DFT results

- PbH3Br (Cmc21): rVV10 computed bandgap energy 2.47 eV
- TaNb2Ni2Al7 (Cm), at 16 GPa: SCAN density of states N(E) averaged over approximately E_F ± 0.4 eV 0.524 states/eV per atom
- rutile ruthenia, +4.5% shear deformation between [110] and [001]: HSE06 density of states N(E) averaged over approximately E_F ± 0.2 eV 0.182 states/eV per atom
- trigonal WNb3Si2C6 (P3m1): r²SCAN volume per atom 12.7 Å³ per atom
- orthorhombic FeMoTi (Imma): SevenNet-0 (machine-learned potential) (remark: without LO-TO splitting) highest optical phonon frequency at Γ 315 cm⁻¹
- orthorhombic Co5B2 (Cmmm): PBEsol Hill-averaged shear modulus G_H 109.7 GPa, modulus of elasticity (Hill average) 288.3 GPa, VRH Poisson's ratio 0.315, isotropic aggregate V_P 6.896 km s⁻¹, polycrystalline shear wave velocity 3.586 km s⁻¹, Debye temperature Θ_D from the average sound velocity 578.7 K
- orthorhombic NiPtCo2Ru4 (Amm2): LDA (remark: doubtful: it includes the strain energy of another functional's geometry) enthalpy of formation 0.14 eV/atom
- cinnabar (mercury(II) sulfide), +1.5% shear deformation between [1-100] and [11-20]: r²SCAN+D3(BJ) average electron effective mass 0.59 m_0 [experiment: unstrained HgS (β, F-43m): electron mass = 0.028 m_e]
- monoclinic Mo5Ta2 (C2/m): PBEsol volume per atom 15.9 Å³ per atom
- MoPtAl (Cmmm): SevenNet-l3i5 (machine-learned potential) (remark: doubtful: it relaxed to a cell whose proportions differ from the given one's by over 8%) enthalpy of formation -0.39 eV/atom
- KBa2O6I (Fm-3m): HSE06 computed bandgap energy 5.08 eV
- monoclinic Al4CuPt2 (C2/m): rev-vdW-DF2 (remark: doubtful: it includes the strain energy of another functional's geometry) enthalpy of formation -0.61 eV/atom
- tetragonal Cu2BaO2 (I4_1/amd), ε_[001] = +1%, uniaxial: HSE06 lattice parameter a 5.731 Å, c-axis length 10.16 Å, ρ 5.897 g/cm3, nearest-neighbor distance averaged over all atoms 2.005 Å, minimum first-shell distance around Cu 1.844 Å, maximum first-shell Cu–neighbour separation r_max 1.844 Å [experiment: unstrained Cu2BaO2 (I41/amd): a = 5.722, c = 10.064 Å (diffraction)]
- hexagonal SrBaO2 (P-6m2), ε_[11-20] = -1%, uniaxial: rigid-ion Morse (force field) volume per atom 18.8 Å³ per atom
- trigonal AlNaBaF6 (P312), at 1.5 GPa: DSH computed E_g (direct) 13.07 eV
- tetragonal AgZrGe2 (P4/nmm): BEEF-vdW volume per atom 18.6 Å³ per atom